Calculated properties

In the lab, SiO2 (P42/mnm) shows an optical gap of 8.75 eV (single crystal, 290 K, optical absorption threshold). According to TPSS, SiO2 [Cc] has a calculated Eg^dir of 6.242 eV.
According to PBE0@PBE, hexagonal CaHgPbSe3 [P-6, No. 174] has a calculated Eg^dir of 1.593 eV.
At the PBEsol+D3 level, trigonal InGa2Al3N6 [P3m1, No. 156] (-2.4% biaxial strain in the (11-20) plane) shows a calculated Eg^dir of 1.203 eV.
At the HSEsol level, trigonal YGaN2 [P3m1, No. 156] shows a calculated Eg^dir of 2.296 eV.